A15 Nb3Pt (Pm-3n) was studied in LDA, where its V/N equals 16.5 A^3/atom. Measurements on it find a volume of 17.13 Å³/atom (diffraction).
Within PBEsol+SOC, YInOSe2 (P4/nmm, no. 129) is found to have a me* of 0.16 mₑ.
Within GGA-PBEsol, Pb3SnO6 (R-3) is found to have a direction-averaged hole mass mh (harmonic mean) of 1.563 mₑ, a GH of 50.25 GPa, an aggregate Young's modulus Y (VRH) of 130.0 GPa, an elastic modulus C11 of 190.4 GPa and an elastic modulus C12 of 97.72 GPa.
HfVP (P-62m, no. 189) was studied in PBEsol+DMFT, where its largest lasting magnetic moment of any d shell in the paramagnetic regime equals 0.611 μ_B, its largest instantaneous d-shell magnetic moment equals 1.936 μ_B and its quasiparticle mass renormalisation equals 1.478.
Within HSE, CoAgSn4 (P4/mmm) (on the lattice of CoCuSn4) is found to have a theoretical band-gap energy of 0.00 eV.
Pt2SiGe (Pmc21) was studied in GGA-PBEsol, where its polycrystalline longitudinal sound velocity equals 4.479 km/s, its shear sound speed (polycrystalline) equals 2.212 km/s and its θD from elastic constants equals 296.1 K.
Hf3Pt3Ge2C (I-4m2, no. 119) was studied in HSE (remark: doubtful: the gap is so narrow that the bands may be inverted), where its me* equals 0.09 mₑ.
Within PBEsol on HSE06 bands with spin–orbit coupling, AlBP2 (R3m, no. 160) (remark: doubtful) is found to have an orientation-averaged electron mobility at room temperature of 541.3 cm²/(V s), a 300 K electron mobility parallel to the basal plane of 477.8 cm²/(V s), a μe along c at room temperature of 668.3 cm²/(V s), a directionally averaged hole mobility at room temperature of 311.2 cm²/(V s), a mobility of holes parallel to the basal plane at room temperature of 417.0 cm²/(V s) and a hole mobility μh along [001] at room temperature of 99.67 cm²/(V s).
Au5Ag (Cmmm, no. 65) was studied in r²SCAN, where its softest optical mode frequency at q = 0 (negative if unstable) equals 60.21 cm^-1.
Within r²SCAN, B1 titanium carbide (+1% uniaxial strain parallel to [110]) is found to have a near-Fermi-level density of states (DOS, window half-width ≈ 0.2 eV) of 0.129 states/eV per atom, an elastic strain energy of 1.339 meV atom⁻¹ and a σ (uniaxial, tension positive) of 4.373 GPa.
Within PET-OMAD-S+D3(BJ) (machine-learned potential), Cs3RbBr4 (Cmmm, no. 65) is found to have an enthalpy of formation of -2.01 eV/atom.
Within MACE-MPA-0 (machine-learned potential), Sr2IrRuFe2Si4 (C222, no. 21) (remark: without LO-TO splitting) is found to have a maximum zone-center phonon frequency (no LO-TO splitting) of 374 cm^-1.
Sr2PdPtGe6 (Amm2) was studied in LDA, where its enthalpy of formation equals -0.67 eV/atom.
CrB-type niobium monoboride (-1.6% (001) biaxial strain) was studied in r²SCAN, where its V/N equals 11.1 A^3/atom. As measured, unstrained NbB (Cmcm) has a volume of 11.39 Å³/atom (diffraction).
Within r²SCAN, Pb3CdTe4 (Pmmm, no. 47) (remark: without LO-TO splitting) is found to have a maximum zone-center phonon frequency (no LO-TO splitting) of 115 cm^-1.
As2Sb2S3 (R-3m) was studied in TASK, where its near-Fermi-level density of states (DOS, window half-width ≈ 0.2 eV) equals 0.112 states/eV per atom.